DFT results

r²SCAN+DMFT at 600 K with a fixed double counting, paramagnetic predicts that the Fe-Ni compound Fe5Ni2 [I4/mmm] has a DMFT spectral gap in the paramagnetic state of 0.0 eV, a max. local √⟨m_z²⟩ (DMFT) of 2.53 μ_B and a maximum persistent local magnetic moment along one axis in the paramagnetic state (DMFT) of 2.14 μ_B.
a fit to the RPA's screening (on r²SCAN's bands) gives CdAlSbTe [R3m] a screening wavenumber of 1.12 Å⁻¹.
DFT-r2SCAN gives the Y-Co-Ga compound Y4Co3Ga16 [P4/mmm] a mass density of 6.95 g/cc, a formation energy with respect to competing phases of -10 meV per atom, an E_coh of 3.82 eV atom⁻¹ and a density of states at the Fermi level of 0.16 per eV per atom.
DFT-r2SCAN predicts that the (0 0 1) facet of monazite lanthanum chromate(V) has an ionisation energy of 5.09 eV.
the RPA on formation and cohesion (on r²SCAN's orbitals) gives gallium arsenate (GaAsO4) [C222_1] (remark: from grey As) a formation energy in the random phase approximation of -1.73 eV atom⁻¹. As measured, GaAsO4 (P3121) has a formation enthalpy of -240.6 kcal/mol (298 K).
DFT-r2SCAN predicts that SrMg3GeN4 [Cm] has a rigidity modulus of 70 GPa and a Young's modulus of elasticity of 175 GPa.
rev-vdW-DF2 gives SiAs4Te7 [P-3m1] an average volume per atom of 27.4 A^3/atom.
DFT-PBEsol predicts that the thorium thallium carbide Th3TlC2 [P6_3/mmc] has a bulk modulus K of 88 GPa.
DFT-r2SCAN gives the zirconium titanium antimonide ZrTiSb [I4/mmm] a heat of formation of -0.73 eV atom⁻¹.
DFT-r2SCAN predicts that Ba2CaMoO6 [Fm-3m] has a mass density of 5.70 g/cc, a formation energy with respect to competing phases of -47 meV per atom and an E_coh of 5.82 eV atom⁻¹.
a learned potential, at 300 K with vibrations, on a structure that the potential relaxed and DFT didn't gives the lanthanum magnesium nickel oxide La2MgNiO6 [R-3] a V(300 K) from an ML potential including phonons of 11.41 A^3/atom.
diffusion Monte Carlo on cohesion (with LDA's fixed nodes) gives aluminum arsenate (AlAsO4) [I-4] a DMC cohesive energy of 5.19 eV atom⁻¹.
DFT-HSE06 predicts that the lithium nickel aluminum oxide LiNi3AlO5 [C2/m] has a calculated minimum vertical gap between the valence and conduction bands of 4.85 eV, a mass density of 5.57 g/cc and a formation energy with respect to competing phases of 21 meV per atom.
G₀W₀@r²SCAN predicts that Ta2SbO6F [Imma] (start: r²SCAN) has a min. Eg^dir (G0W0, r2SCAN start) of 3.63 eV and an energy of the minimum direct gap above Eg in r²SCAN-based G₀W₀ of 0.05 eV.
DFT-r2SCAN gives the (115) surface of YMg4Pd15 [P4/mmm] a work function φ of 4.41 eV.
DFT-r2SCAN gives the potassium cobalt hydride KCoH3 [P6_3/mmc] (remark: the magnetic order is undecided) a total magnetic moment per atom of 0.00 μ_B/atom.
DFT-r2SCAN predicts that the strontium copper fluoride SrCuF4 [I4/mcm] has a rigidity modulus of 28 GPa and a Young's modulus of elasticity of 74 GPa.
derived from DFT (r²SCAN) predicts that the mercury zinc telluride Hg2ZnTe3 [Cc] has a r2SCAN mean-field band gap underlying one-shot GW of 0.23 eV.
DFT-r2SCAN gives zinc-blende boron phosphide an electronic contribution to the dielectric constant from r2SCAN of 8.74. In experiments on BP (F-43m), the electronic permittivity is 8.2 (zinc-blende).
DFT-r2SCAN gives the hafnium zinc germanide HfZnGe2 [P4/nmm] a heat of formation of -0.35 eV atom⁻¹.
DFT-r2SCAN predicts that the (10-10) facet of lanthanum thorium silicide LaTh2Si6 [P6/mmm] has a surface energy of 0.88 J/m2.
DFT-HSE06 gives the cadmium zinc selenide CdZnSe2 [P-4m2] a calculated band-gap energy of 1.84 eV. Measurements on CdZnSe2 (alloy, F-43m) find a band gap of 2.1 eV (experimental value quoted from Adachi's 2009 compilation).
HSE06+D3 predicts that defect chalcopyrite cadmium gallium telluride has an average volume per atom of 30.5 A^3/atom. In experiments on CdGa2Te4 (I-4), the volume is 31.32 Å³/atom (diffraction).
DFT-r2SCAN gives Li2CaSiS4 [I-42m] a rigidity modulus of 25 GPa and a Young's modulus of elasticity of 64 GPa.